| compound | space group | case | experimental value | theory | result |
|---|---|---|---|---|---|
| Li2PtO2 | No. 71 | - | - | DD-r2SCANH with spin-orbit coupling | E_g^dir − E_g (DD-r2SCANH) 0.04 eV |
| SbO(PO4) | C2/c | - | - | r²SCAN | formation enthalpy -1.9 eV atom⁻¹ |
| CoTa2O6 | No. 136 | - | - | Meep, on r2SCAN+U with the gap of HSE06 | extinction ratio of the wire grid at 365 nm 0.2 dB; wire-grid polarizer transmittance at 365 nm 96 % |
| LuRhO3 | No. 62 | temperature: 300 | - | self-consistent phonons (a learned potential corrected by r2SCAN, on DFT's structure as the potential relaxed it when warm) | lowest static phonon frequency in the supercell at 300 K (SCPH, r2SCAN-corrected potential) 46 cm⁻¹; static frequency of the softest cell-doubling mode at 300 K (SCPH, r2SCAN-corrected potential) 46 cm⁻¹; static-limit frequency of the softest q = 0 optical phonon at 300 K from SCPH with a machine-learned force field corrected to r²SCAN 50 cm⁻¹; σ^A (300 K, SCPH, r²SCAN-corrected MLIP, incl. zero-point motion) 0.20; SCPH atomic volume at 300 K using an r2SCAN-corrected potential 11.18 A^3/atom; vibrational free energy at 300 K from SCPH with an r2SCAN-corrected potential 34.8 meV/atom |
| CdBeS2 | No. 122 | - | - | HSE | theoretical E_g (direct) 3.53 eV |
| NbCuGe(101) surface | No. 62 | - | - | r²SCAN | specific surface energy 1.9 J m-2 |
| BaPd4Sn2 | No. 140 | - | - | PBEsol, harmonic | PBEsol frequency of the lowest zone-center optical mode (imaginary given as negative) 37 cm⁻¹; highest Γ-point phonon frequency without LO-TO splitting (PBEsol) 194 cm⁻¹; PBEsol frequency of the softest cell-doubling mode (negative values denote imaginary modes) -32 cm⁻¹; most negative phonon frequency (PBEsol, 0 if no imaginary modes) -32 cm⁻¹; maximum lattice vibrational frequency at the PBEsol level 205 cm⁻¹ |
| calcite-type TiBO3 | - | - | volume = 9.42 Å³/atom (diffraction) | r²SCAN | atomic volume 9 A^3/atom |
| titanite-type CaAlSiO4F | - | - | - | r2SCANh | theoretical E_g (direct) 7.14 eV; mass per unit volume 3.46 g cm⁻³; formation energy with respect to competing phases -2 meV/atom |
| Ga2GeSe | No. 122 | - | - | HSEsol | static relative permittivity 15 |
| Ti4V3 | No. 11 | - | - | r²SCAN | root-mean-square Fermi speed ⟨v_F²⟩^(1/2) 1.95 10⁵ m/s; ω_p,a 2.47 eV; plasma frequency along the b axis 2.10 eV; plasma frequency for light polarized along c 2.23 eV |
| NaGdTiO4 | No. 57 | - | - | harmonic phonons (r2SCAN+U, with PBEsol's Born charges) | lowest optical phonon frequency at Γ from r2SCAN+U (negative if imaginary) -83 cm⁻¹; highest zone-centre mode frequency from r²SCAN+U, neglecting LO–TO splitting 905 cm⁻¹; lowest phonon frequency at cell-doubling wave vectors (r2SCAN+U, negative if imaginary) -75 cm⁻¹; imaginary soft-mode frequency from r2SCAN with a Hubbard U correction (most negative value, 0 if none) -83 cm⁻¹; maximum phonon frequency (r2SCAN+U) 914 cm⁻¹ |
| FeCo7 | No. 229 | - | - | r²SCAN | bandwidth of hyperbolic dispersion 0.00 eV; chroma C* 7; L* value 75; redness (a*) -1; b* color value (+ yellow, − blue) -7; smallest principal plasma frequency ħω_p 8.07 eV |
| PrY3S6 | No. 11 | - | - | r2SCAN+rVV10 | BTE-calculated LTC along the a axis at 300 K using r2SCAN 2.87 W/m·K; lattice thermal conductivity along the b axis at 300 K (BTE, r2SCAN) 5.32 W/m·K; c-axis lattice thermal conductivity at 300 K from the Boltzmann transport equation with r2SCAN 3.70 W/m·K; r2SCAN BTE mean free path Λ_50 at 50% thermal conductivity accumulation at 300 K 39.6 nm; average LTC at 300 K excluding isotope scattering, from r2SCAN Boltzmann transport calculations 3.98 W/m·K; relative weight of four-phonon processes in the scattering of heat-conducting phonons at 300 K (r2SCAN Boltzmann transport) 3.7 % |
| Sc4Al4O11 | No. 1 | - | - | r²SCAN | bulk modulus B 209 GPa |
| Li2Ni12Si7 | P-6 | - | - | r²SCAN | bandwidth of hyperbolic dispersion 0.00 eV; chroma C* 5; L* value 80; redness (a*) 0.00; b* color value (+ yellow, − blue) 5; smallest principal plasma frequency ħω_p 2.37 eV |
| Zr4AlC2(011) surface | No. 63 | - | - | r²SCAN | specific surface energy 2.0 J m-2 |
| ZnAl2GeN4 | Pmn21 | temperature: 300 | - | r²SCAN | phonon thermal conductivity κ_ph in the direction where it is highest, from the Boltzmann equation with r2SCAN at 300 K 75.86 W/m·K; average LTC at 300 K excluding isotope scattering, from r2SCAN Boltzmann transport calculations 76.40 W/m·K; relative weight of four-phonon processes in the scattering of heat-conducting phonons at 300 K (r2SCAN Boltzmann transport) 2.6 %; r2SCAN BTE mean free path Λ_50 at 50% thermal conductivity accumulation at 300 K 587.9 nm; BTE-calculated LTC along the a axis at 300 K using r2SCAN 75.86 W/m·K; lattice thermal conductivity along the b axis at 300 K (BTE, r2SCAN) 63.34 W/m·K |
| Fe5B3(105) surface | No. 140 | - | - | r²SCAN | specific surface energy 2.8 J m-2 |
| Ba2CaO3 | No. 164 | - | - | TASK | theoretical E_g^dir − E_g (TASK) 0.13 eV |
| Y2Mo2Si2C | C2/m | - | - | r²SCAN | atomic volume 18 A^3/atom |
| NaI3O8 | No. 81 | - | - | HSE | theoretical E_g (direct) 4.72 eV |
| AgZn2InS4 | No. 82 | - | - | r2SCAN+rVV10 | shear modulus 23 GPa; modulus of elasticity 63 GPa |
| SrSn3O4 | P-62c | - | - | HSEsol, of the electrons alone, at long wavelengths | linear birefringence 0.109; index of refraction (n) 2.397 |